* MgZrIrGa in F-43m: DFT (LDA) mean atomic volume 15.8 Å3/atom
* MgZn5S2Te4 in P3m1: vdW-DF2 (remark: doubtful: the gap is so narrow that the bands may be crossed or inverted) theoretical direct band gap 0.133 eV
* MgCdPt2In2 in P-4m2: DFT-PBEsol lowest ω_opt(Γ) (< 0 if imaginary) 72.52 1/cm
* Li2Cu2SeTe in P-6m2: OFR2 E_f -0.53 eV atom⁻¹
* Ru2AgCu3 in Amm2, at 1.5 GPa: DFT-r2SCAN lattice parameter a 4.442 Å, lattice parameter b 2.511 Å, c lattice constant 14.29 Å, density 10.43 g/cc, avg. NN distance r_NN 2.511 Å, minimum first-shell coordination distance d_min of Ru 2.511 Å
* Nb2O5 in P21/m: rVV10 E_f -2.80 eV atom⁻¹; vs experiment: Nb2O5 (phase not stated): formation enthalpy -455.2 kcal/mol (298 K, combustion calorimetry)
* Al3GaO4 in P1, -2.4% uniaxial strain along [001]: DFT-r2SCAN lattice parameter a 5.034 Å, lattice parameter b 5.034 Å, c lattice constant 5.515 Å, density 3.039 g/cc, avg. NN distance r_NN 1.800 Å, minimum first-shell coordination distance d_min of Ga 1.925 Å
* NaInP2Se3S3 in P1: PET-OMat-S+D3(BJ) (machine-learned potential) mean atomic volume 23.4 Å3/atom
* TiV2 in Cmmm: BEEF-vdW electronic DOS in a window of about ±0.2 eV centered on the Fermi energy 1.593 states/eV per atom
* Sc5C3N in P63mc, +4.5% shear strain between [0001] and [1-100]: DFT-PBEsol E_strained − E_unstrained 2.683 meV atom⁻¹, shear stress component 1.591 GPa
* LaCoGe3 in I4mm: DFT-PBEsol mean atomic volume 18.1 Å3/atom; vs experiment: volume 18.67 Å³/atom (diffraction)
* AgAlSe2 in P3m1: DFT-r2SCAN density 5.678 g/cc, avg. NN distance r_NN 2.550 Å, lattice parameter a 3.722 Å, c lattice constant 7.136 Å, shortest interatomic distance involving Ag 2.540 Å; vs experiment: AgAlSe2 (chalcopyrite, I-42d): density 5.07 g/cm³ (X-ray)
* CaRuCuSi2 in I-4m2: SOGGA11 mean atomic volume 17.3 Å3/atom
* Sc6AlGaSi4 in C2/m: DFT-PBEsol polycrystalline longitudinal sound velocity 7.062 km/s, polycrystalline transverse sound velocity 4.153 km/s, Θ_D (elastic) 520.8 K
* SnSi6C2Ge5 in R3m: MACE-MPA-0 (machine-learned potential) stiffness matrix element C44 32.45 GPa, VRH Poisson's ratio 0.309, H_V (empirical estimate) 5.461 GPa, polycrystalline longitudinal sound velocity 5.630 km/s, polycrystalline transverse sound velocity 2.958 km/s, Θ_D (elastic) 366.8 K
* BP in P63/mmc: PET-OMat-S (machine-learned potential) E − E_ZB 1236 meV atom⁻¹
* LaCo2Si in R-3m: MACE-MPA-0 (machine-learned potential) stiffness matrix element C44 17.95 GPa, VRH Poisson's ratio 0.314, polycrystalline longitudinal sound velocity 4.394 km/s, polycrystalline transverse sound velocity 2.288 km/s, Θ_D (elastic) 292.3 K
* Zr2N in P-3m1: SCAN theoretical band gap E_g 0.00 eV
* InGaAlAs3 in P3m1: DFT-r2SCAN hole conductivity effective mass (directional harmonic mean) 0.138 mₑ
* ScAlN2 in P3m1, -1.6% biaxial strain in the (0001) plane: DFT-PBEsol theoretical direct band gap 2.937 eV
* CsSbTeO6 in P312: DFT-HSE06 theoretical direct band gap 4.675 eV, hole conductivity effective mass (directional harmonic mean) 2.190 mₑ
* PtSSe in R-3m, +5.4% shear strain between [1-100] and [0001]: sX-LDA (remark: doubtful: the gap is so narrow that the bands may be crossed or inverted) theoretical band gap E_g 0.11 eV
* Mg4RhAg in P4/mmm: HSE12s electronic DOS in a window of about ±0.2 eV centered on the Fermi energy 0.236 states/eV per atom
* LaSF in P4/nmm: DFT-HSE06 theoretical direct band gap 2.338 eV; vs experiment: band gap 2.71 eV (powder, diffuse reflectance)